Simulation summary

When CdAu (Pm-3m) is measured, the volume is 18.30 Å³/atom (diffraction). When B2 CdAu (Pm-3m) is calculated with AM05, the volume is 18.3 Å³/atom. Measurements on HfO2 (P21/c) find a volume of 11.53 Å³/atom (diffraction). We ran DFT (PBEsol) on rutile HfO<sub>2</sub> (P4<sub>2</sub>/mnm, No. 136) and found that its volume is 12.3 Å³/atom. We ran DFT (PBE) on Tl<sub>2</sub>AgTiF<sub>6</sub> (Fm-3m, No. 225) (remark: doubtful: the cells may be in different spin or electronic states, so their differences needn't come from the stated change) and found that its volume is 18.7 Å³/atom. We ran DFT (PBEsol) on Y<sub>2</sub>Sc<sub>2</sub>AlN<sub>5</sub> (R3m, No. 160) and found that its volume is 11.8 Å³/atom. We ran PET-OMAD-S (machine-learned potential) on Pt<sub>2</sub>TaSi (Pmc2<sub>1</sub>, No. 26) (+0.75% [001] uniaxial strain) and found that its volume is 15.4 Å³/atom. We ran WC on MgSnN2 (R3m) (at 5 GPa) and found that its volume is 13.6 Å³/atom. When CuAl3 (P63/mmc) is calculated with PET-OMat-S (machine-learned potential), the volume is 15.2 Å³/atom. When Ba<sub>4</sub>Mg<sub>3</sub>CoF<sub>16</sub> (Cm, No. 8) is calculated with PBE+U, the volume is 15.2 Å³/atom. We ran DFT (PBE) on elpasolite Rb<sub>2</sub>NaAlF<sub>6</sub> (Fm-3m, No. 225) and found that its volume is 15.0 Å³/atom. We ran DFT (PBEsol) on ordered Mg<sub>0.5</sub>Cd<sub>0.25</sub>Zn<sub>0.25</sub>S (Pm, No. 6) and found that its volume is 22.2 Å³/atom. We ran DFT (PBE) on V2Ni (Fm-3m) and found that its volume is 14.5 Å³/atom. When W3MoSe12 (P4mm) is calculated with DFT (PBEsol), the volume is 32.4 Å³/atom. We ran PET-MAD-S 1.6+D3(BJ) (machine-learned potential) on AlBNP (P-6m2, No. 187) and found that its volume is 14.3 Å³/atom. When ordered WS<sub>1.5</sub>Te<sub>0.5</sub> (Pmc2<sub>1</sub>, No. 26) (-1.2% [100] uniaxial strain) is calculated with PBE+D3(BJ), the volume is 19.1 Å³/atom. As measured, TiB2 (P6/mmm) has a volume of 8.55 Å³/atom (diffraction). We ran DFT (PBEsol) on AlB2-type TiB2 (P6/mmm) and found that its volume is 8.4 Å³/atom. When spinel CoNi<sub>2</sub>S<sub>4</sub> (Fd-3m, No. 227) (4 GPa) is calculated with DFT (PBEsol), the volume is 13.7 Å³/atom. In the lab, GaAs (F-43m) shows a volume of 22.59 Å³/atom (diffraction). We ran PET-OMat-S (machine-learned potential) on SC16 GaAs (Pa-3, No. 205) and found that its volume is 21.9 Å³/atom. When ordered Ge<sub>0.25</sub>Si<sub>0.75</sub> (Imm2, No. 44) (+1% biaxial strain parallel to (010)) is calculated with Tersoff (force field), the volume is 21.0 Å³/atom. When Ge<sub>3</sub>N<sub>4</sub> (I-43d, No. 220) (+2.4% [110] uniaxial strain) is calculated with MACE-MPA-0 (machine-learned potential), the volume is 11.9 Å³/atom. When ordered Ga<sub>0.5</sub>Al<sub>0.5</sub>N (R3m, No. 160) is calculated with PBEsol+D3(BJ), the volume is 11.0 Å³/atom. We ran rigid-ion Morse (force field) on Ba<sub>3</sub>TiO<sub>5</sub> (I4/mcm, No. 140) (4 GPa) and found that its volume is 16.9 Å³/atom. We ran DFT-LDA on TiWN<sub>2</sub> (R-3m, No. 166) and found that its volume is 9.5 Å³/atom. We ran DFT (r2SCAN) on Y6ScInN8 (C2/m) (+2.4% uniaxial strain along [001]) and found that its volume is 14.2 Å³/atom. When half-Heusler MgCuBi (F-43m, No. 216) is calculated with PET-OMat-S (machine-learned potential), the volume is 22.2 Å³/atom. We ran DFT (PBEsol) on InCd<sub>3</sub> (Pm-3m, No. 221) and found that its volume is 21.7 Å³/atom. When 6R-CaGe<sub>2</sub> is calculated with DFT-LDA, the volume is 22.2 Å³/atom. We ran DFT (PBE) on EuBaHfTiO<sub>6</sub> (F-43m, No. 216) (-1% biaxial strain parallel to (001)) and found that its volume is 13.3 Å³/atom. When Ti<sub>2</sub>SiV (P4/mmm, No. 123) is calculated with PET-OMat-S (machine-learned potential), the volume is 14.7 Å³/atom. We ran PET-OMat-S+D3(BJ) (machine-learned potential) on Al5PAs4 (I-4) and found that its volume is 22.2 Å³/atom. When Au2In6Sn (P-3m1) is calculated with SevenNet-0 (machine-learned potential), the volume is 27.1 Å³/atom. We ran r²SCAN+D3(BJ) on HgZnAsI (P3m1, No. 156) and found that its volume is 29.1 Å³/atom. When ordered GaTe<sub>0.5</sub>Se<sub>0.25</sub>S<sub>0.25</sub> (P3m1, No. 156) is calculated with PBE+D3(BJ), the volume is 26.4 Å³/atom.